DFT (r2SCAN) gives La2AgZnSb4 [P-4m2] (-3% biaxial strain in the (001) plane) a DOS near E$_F$ (about ±0.2 eV) of 0.206 states/eV per atom, a strain-induced change in total energy of 17.85 meV atom⁻¹ and an average in-plane normal stress (+ tensile, − compressive) of -3.703 GPa. SCAN predicts that CoNiAu$_2$Sn$_4$ [No. 12] (-1.5% (001) biaxial strain) has a DOS near E$_F$ (about ±0.2 eV) of 0.437 states/eV per atom. DFT (r2SCAN) predicts that Mg2TiGeO6 [R3] has a mass density of 4.445 g/cm³, a mean NN distance of 1.928 Å, a unit-cell parameter a of 5.040 Å, a unit-cell edge length c of 13.51 Å and a mean distance d$_{avg}$ of the 6 nearest atoms from the Ti site of 1.985 Å. MEAM (force field) gives CoFe [No. 187] (-1.5% (0001) biaxial strain) (remark: without LO-TO splitting) a highest phonon wavenumber at q = 0 (without LO–TO splitting) of 309 cm-1. DFT (r2SCAN) predicts that 2H-CuAlO2 [P63/mmc] has a B$_0$ of 188 GPa. Experimentally, CuAlO2 (R-3m) has a bulk modulus of 200 GPa (high-pressure X-ray diffraction). DFT (PBE) gives Hf$_3$GeO$_8$ [No. 215] (+2% (111) biaxial strain) an electron effective mass of 1.50 m_e. DFT (LDA) gives AlB2As3 [P-6m2] a DOS near E$_F$ (about ±0.4 eV) of 0.262 states/eV per atom. DFT (LDA) predicts that Mg2Cd4S3Se3 [P3m1] (at 2 GPa) has an orientationally averaged effective hole mass (harmonic average) of 0.359 m_e. PBE+D3(BJ) gives trigonal tellurium [No. 154] (remark: without LO-TO splitting) a highest phonon wavenumber at q = 0 (without LO–TO splitting) of 127 cm-1. Measurements on it find a highest zone-centre phonon of 141 cm⁻¹ (Raman at room temperature). DFT (PBE) gives ordered In$_{0.5}$Ga$_{0.5}$N [No. 156] a cell volume per atom of 13.9 Å^3/atom. DFT (PBE) gives Sc$_3$Y$_2$N$_5$ [No. 166] a mass density of 4.966 g/cm³, a mean NN distance of 2.322 Å, a unit-cell parameter a of 3.309 Å, a unit-cell edge length c of 40.49 Å and a mean distance d$_{avg}$ of the 6 nearest atoms from the Y site of 2.394 Å. PET-OMAD-S+D3(BJ) (machine-learned potential) predicts that ordered Ga$_{0.75}$Al$_{0.25}$P$_{0.5}$As$_{0.5}$ [No. 6] (+0.8% (001) biaxial strain) has a strain-induced change in total energy of 1.271 meV atom⁻¹ and an average in-plane normal stress (+ tensile, − compressive) of 1.224 GPa. WC gives MoV [No. 65] a DOS near E$_F$ (about ±0.2 eV) of 0.873 states/eV per atom and a ⟨v$_F$⟩ of 5.104 10⁵ m/s. DFT (PBE) gives VMo$_2$CrN$_4$ [No. 187] (strained +1.8% in shear between [11$\bar{2}$0] and [0001]) a DOS near E$_F$ (about ±0.2 eV) of 0.467 states/eV per atom. DFT (r2SCAN) gives L12 PtAu3 [Pm-3m] (+1% uniaxial strain along [111], other dimensions held) a computed E$_g$ of 0.00 eV. DFT (r2SCAN) gives ordered Ba$_{0.5}$Sr$_{0.5}$MnO$_3$ [No. 187] (non-spin-polarized) an energy relative to the FM-initialized state of 1478 meV per Mn atom. HSE06@PBE predicts that cadmium orthotellurate [No. 14] (+1% (001) biaxial strain) has a computed direct gap E$_g$,dir of 2.109 eV. PBE+U predicts that Na$_2$ZnCr$_2$O$_6$ [No. 43] has a unit-cell parameter a of 7.453 Å, a cell parameter along the b axis of 22.15 Å and a unit-cell edge length c of 7.914 Å. HSE03 predicts that B8 FeO [P63/mmc] has a maximum site-projected spin moment of 3.449 μ_B. In experiments on FeO (Fm-3m), the ordered moment is 4.03 μB (for Fe, for the composition Fe₀.₉₉O, at 8 K, by neutron diffraction, on a powder). vdW-DF-cx predicts that CaSn$_3$O$_4$ [No. 8] has a cell volume per atom of 16.8 Å^3/atom. DFT (PBEsol) predicts that ordered Hf$_{0.5}$Zr$_{0.5}$O$_2$ [No. 115] (+1.6% (110) biaxial strain) has a unit-cell parameter a of 3.586 Å, a unit-cell edge length c of 5.237 Å, a mass density of 8.230 g/cm³, a mean NN distance of 2.066 Å, a shortest Hf–neighbor distance in the first coordination shell of 2.060 Å and a maximum distance from Hf to its first-shell neighbors of 2.060 Å. PET-OMAD-S (machine-learned potential) gives TaNbSi [P3m1] a formation enthalpy of -0.05 eV/atom. PET-OMat-S (machine-learned potential) gives Ag$_5$CuSn$_2$ [No. 11] (uniaxial [001] strain of +1.2%) a strain-induced change in total energy of 0.097 meV atom⁻¹ and an applied uniaxial stress (σ > 0 for tension) of 0.293 GPa. GFN1-xTB (tight binding) predicts that ordered Sn$_{0.3}$Ge$_{0.7}$ [No. 160] has a C$_{44}$ of 19.43 GPa, a Poisson's ratio (Hill) of 0.353, a theoretical Vickers hardness (H$_v$, empirical model) of 2.990 GPa, a longitudinal sound velocity v$_l$ (polycrystalline) of 4.028 km s⁻¹, a transverse elastic wave velocity in the polycrystal of 1.920 km s⁻¹ and an elastic-constant Debye temperature T$_D$ of 215.1 K.